Task: estimate the PBEsol result for BiZrLaO6 (P312, no. 149).
Answer: volume 15.1 Å³/atom

Task: estimate the optB88-vdW result for ordered Sn0.5Ge2.5C (R3m, no. 160).
Answer: density of states within about 0.2 eV of the Fermi level 0.113 states/eV per atom

When YS (Fm-3m) is measured, the volume is 20.65 Å³/atom (diffraction).
Q: What does mBEEF give for rocksalt YS?
A: The volume is 21.2 Å³/atom.

Q: What does PET-OMAD-S (machine-learned potential) give for AlGa2P2As (Imm2, no. 44) (+1% (010) biaxial strain)?
A: The mean lattice thermal conductivity at 300 K is 30.84 W/(m K) and the mean lattice thermal conductivity at 300 K with a single isotope of each element is 31.46 W/(m K).

Q: What does PBEsol give for Ni3Cr (Pm-3m, no. 221) (constrained to the CrIr3 lattice) (remark: without LO-TO splitting)?
A: The highest zone-center phonon frequency is 152 cm-1.

Task: estimate the PBEsol result for ZnCu2GeTe2S2 (Fmm2, no. 42).
Answer: formation energy -0.26 eV/atom

Q: What does LDA give for AlAgZr2 (Pmmm, no. 47)?
A: The calculated band gap is 0.00 eV.

Task: estimate the DD-PBE0 result for YRbTe2 (P63/mmc, no. 194).
Answer: calculated band gap 2.20 eV

Task: estimate the PBEsol result for ZrTiBSe (R3m).
Answer: density 6.154 g/cm³, mean distance to the nearest neighbour 2.382 Å, lattice constant a 3.413 Å, lattice constant c 18.36 Å and mean distance from the B site to its 6 nearest neighbours 2.324 Å

Q: What does HSE06 give for ordered Mo0.5W0.5Pt4 (P4/m, no. 83)?
A: The volume is 15.0 Å³/atom.

Q: What does HSE06 give for Sn2AuNi2 (P3m1, no. 156) (under 6 GPa pressure)?
A: The volume is 16.1 Å³/atom.

Task: estimate the MACE-MPA-0 (machine-learned potential) result for ordered Cs0.5K1.5AuBi (Pm, no. 6) (remark: doubtful: it relaxed to a cell whose proportions differ from the given one's by over 8%).
Answer: lowest optical phonon at the zone centre (negative if imaginary) 24.97 cm⁻¹

Task: estimate the r2SCAN result for PdNi2Sn4 (R-3m) (at 12 GPa).
Answer: volume 17.5 Å³/atom

Q: What does PET-MAD-S 1.6 (machine-learned potential) give for ordered InTe0.5S0.5 (R3m, no. 160) (remark: without LO-TO splitting)?
A: The highest zone-center phonon frequency is 184 cm-1.

Task: estimate the r2SCAN result for MoTiN (Imma, no. 74).
Answer: lattice constant a 4.167 Å, lattice constant b 4.319 Å, lattice constant c 7.988 Å, density 7.292 g/cm³ and mean distance to the nearest neighbour 2.045 Å

Task: estimate the HSE06 result for Cu3K2CsAs2 (R-3m, no. 166) (under 4 GPa pressure).
Answer: volume 23.7 Å³/atom

Q: What does PET-OMat-S (machine-learned potential) give for Sc3AlN4 (R-3m) (+2% biaxial strain in the (0001) plane)?
A: The energy relative to the unstrained cell is 12.45 meV/atom and the mean in-plane stress, positive in tension is 9.030 GPa.

Task: estimate the r2SCAN result for VW (Fd-3m, no. 227).
Answer: density of states within about 0.2 eV of the Fermi level 0.911 states/eV per atom, Drude plasma energy (mean over directions) 7.299 eV and resistivity times mean free path, ρλ (mean over directions) 5.780 10⁻¹⁶ Ω m²

Task: estimate the SevenNet-l3i5+D3(BJ) (machine-learned potential) result for OsCs2O2Cl4 (C2/m, no. 12) (remark: without LO-TO splitting).
Answer: highest zone-center phonon frequency 975 cm-1

In the lab, MoP2 (Cmc21) shows a = 3.13, b = 11.12 Å (single crystal, single-crystal X-ray diffraction, on the paper's own axes).
Task: estimate the r2SCAN result for MoP2 (Cmc21, no. 36) (-1% (100) biaxial strain).
Answer: lattice constant a 3.182 Å, lattice constant b 11.09 Å, lattice constant c 4.950 Å, density 6.006 g/cm³, mean distance to the nearest neighbour 2.256 Å and shortest distance from Mo to its first shell of neighbours 2.475 Å

Q: What does LDA give for BaSeI (Immm, no. 71) (remark: doubtful)?
A: The hole mass (harmonic mean over directions) is 2.062 m_e.

Task: estimate the PBEsol result for FeCs2F5 (P4/mmm, no. 123).
Answer: formation energy -2.56 eV/atom

Task: estimate the mBEEF result for A15 AlV3 (remark: doubtful).
Answer: volume 13.6 Å³/atom

Q: What does r2SCAN+D3(BJ)-ATM give for Ga2InBSb3P (Cm, no. 8) (+1% (010) biaxial strain)?
A: The energy relative to the unstrained cell is 1.831 meV/atom and the mean in-plane stress, positive in tension is 1.118 GPa.